Calculated properties

trigonal MgZn₅Se₂Te₄ (P3m1), +2.4% biaxial strain in the (0001) plane, other dimensions held | TASK | calculated band gap 2.1 eV
trigonal Ba₃CaRu₂S₉ (P3̄m1) | hybrid DFT (HSE06) | calculated band gap 0.0 eV
Li3LuAs2 (P-3m1) | WC (remark: doubtful: the gap is so narrow that the bands may be crossed or inverted) | calculated band gap 0.1 eV
AgZnGaSe3 (Cm), +1.5% uniaxial strain along [010], other dimensions held | r2SCAN+D3(BJ)-ATM | strain energy per atom 1.524 meV atom⁻¹ | tension-positive uniaxial stress 1.350 GPa
monoclinic SnPd₂SeS₂ (C2/m) | PET-OMat-S (machine-learned potential) | bulk modulus 36 GPa
cubic Mg₂Gd (Fd3̄m) | SevenNet-0 (machine-learned potential) | atomic volume 26 Å³/atom [experiment: volume = 26.04 Å³/atom (diffraction)]
Ti3VSe8 (P-3m1) | BEEF-vdW | net magnetic moment μ 0.1 μ_B/atom
rhombohedral La₂OSeF₂ (R3̄m) | hybrid DFT (HSE06) | calculated band gap 3.8 eV
Fe3CoPtNi (P4mm) | DFT (r2SCAN) | DOS within ~0.2 eV of E_F 0.861 states/eV per atom | electron spin polarization in an energy window around E_F -72.41 % | maximum spin magnetic moment on a single atom 3.116 Bohr magnetons
tetragonal YBiO₄ (I4₁/amd) | PBEsol0 | calculated minimum vertical band gap 3.121 eV
montroydite (HgO), -2.4% biaxial strain in the (010) plane | rev-vdW-DF2 (remark: doubtful) | harmonic mean of the directional hole effective masses 1.167 m_0
Mg2GdLi (I4/mmm) | HSEsol | DOS within ~0.4 eV of E_F 0.571 states/eV per atom | G_Hill 12.76 GPa | isotropic Young's modulus in the Voigt–Reuss–Hill (VRH) scheme 33.76 GPa | Γ-point frequency of the computational cell's topmost phonon branch 278.1 1/cm | maximum spin magnetic moment on a single atom 7.539 Bohr magnetons | Poisson's ratio from the Hill-averaged bulk and shear moduli 0.323